Within GGA-PBEsol, CoAg3 in Pmm2, orthorhombic ([100] axis strained uniaxially by -3%) is found to have a magnetic moment of 0.42 Bohr magnetons per atom.

Within GGA-PBE, Ru3Co2Ni in P4/mmm, tetragonal is found to have a magnetic moment of 0.61 Bohr magnetons per atom.

Co in Fm-3m (spins alternating (111) planes) was studied in GGA-PBEsol, where its magnetic moment equals 0.00 Bohr magnetons per atom. Measurements on Co (fcc, Fm-3m) find a saturation moment per atom of 1.7 μB (approximate value).

Within GGA-PBE, CoFe2 in Fmmm (-2% biaxial strain in the (001) plane) is found to have a magnetic moment of 2.28 Bohr magnetons per atom.

Mn2Sb2O5 in P-3m1 was studied in SCAN, where its magnetic moment equals 1.11 Bohr magnetons per atom.

CrMoN2 in P-3m1, trigonal was studied in GGA-PBE, where its magnetic moment equals 0.05 Bohr magnetons per atom.

CrMnTe2 in P-3m1, trigonal (with the lattice vectors of CrFeTe2) was studied in AM05, where its magnetic moment equals 1.42 Bohr magnetons per atom.

Within PBE+U, CsCr3TaO9 in Pmn21 is found to have a magnetic moment of 0.43 Bohr magnetons per atom.

Within PBE+U, Nd2NiO4 in I4/mmm, tetragonal (remark: not the ground state) is found to have a magnetic moment of 0.97 Bohr magnetons per atom.

MnFeNi2 in I-4m2, tetragonal ([100] axis strained uniaxially by -1.5%) was studied in GGA-PBEsol (remark: not the ground state; doubtful: the cells may be in different spin or electronic states, so their differences needn't come from the stated change), where its magnetic moment equals 1.76 Bohr magnetons per atom.

L21 FeCo2In (at 6 gigapascals) was studied in GGA-PBE, where its magnetic moment equals 1.28 Bohr magnetons per atom.

Ag4Cr3MnO8 in C2/m, monoclinic was studied in PBE+U, where its magnetic moment equals 0.81 Bohr magnetons per atom.

SrFe2HfO6 in R3 (+1% biaxial strain in the (0001) plane) was studied in optB88-vdW, where its magnetic moment equals 0.00 Bohr magnetons per atom.

Within GGA-PBE, NiFe in P4/mmm, tetragonal is found to have a magnetic moment of 1.56 Bohr magnetons per atom. When Fe0.5Ni0.5 (alloy, Fm-3m) is measured, the saturation moment per atom is 1.65 μB (magnetisation).

Within GGA-PBE, FePtAs in P-62m, hexagonal ((0001)-plane biaxial strain: -3.6%, cell clamped out of plane) is found to have a magnetic moment of 0.84 Bohr magnetons per atom.

Bi2MnAlO6 in Amm2 was studied in GGA-PBEsol, where its magnetic moment equals 0.40 Bohr magnetons per atom.

Within LDA, C14 ZrMn2 in P63/mmc (spins alternating (11-20) planes) is found to have a magnetic moment of 0.00 Bohr magnetons per atom.

AuH4CoO4 in P-1 was studied in optB86b-vdW, where its magnetic moment equals 0.18 Bohr magnetons per atom.

Within WC, Mn2Co2N in P4/mmm, tetragonal (biaxially strained by -1% in the (110) plane) is found to have a magnetic moment of 1.11 Bohr magnetons per atom.

Fe5Co4Pd in P4/mmm, tetragonal was studied in r²SCAN, where its magnetic moment equals 2.29 Bohr magnetons per atom.

Within PBE+U, Rb2Na4Ni2O5 in P42/mnm, tetragonal is found to have a magnetic moment of 0.00 Bohr magnetons per atom.

Within revPBE, Tl2NiZrTe4 in I-42m, tetragonal is found to have a magnetic moment of 0.21 Bohr magnetons per atom.

Within GGA-PBEsol, Eu3FeO in Pm-3m, cubic is found to have a magnetic moment of 4.72 Bohr magnetons per atom.

Within rev-vdW-DF2, VSnHfSe6 in P3m1, trigonal (with the lattice vectors of VSnPtSe6) is found to have a magnetic moment of 0.13 Bohr magnetons per atom.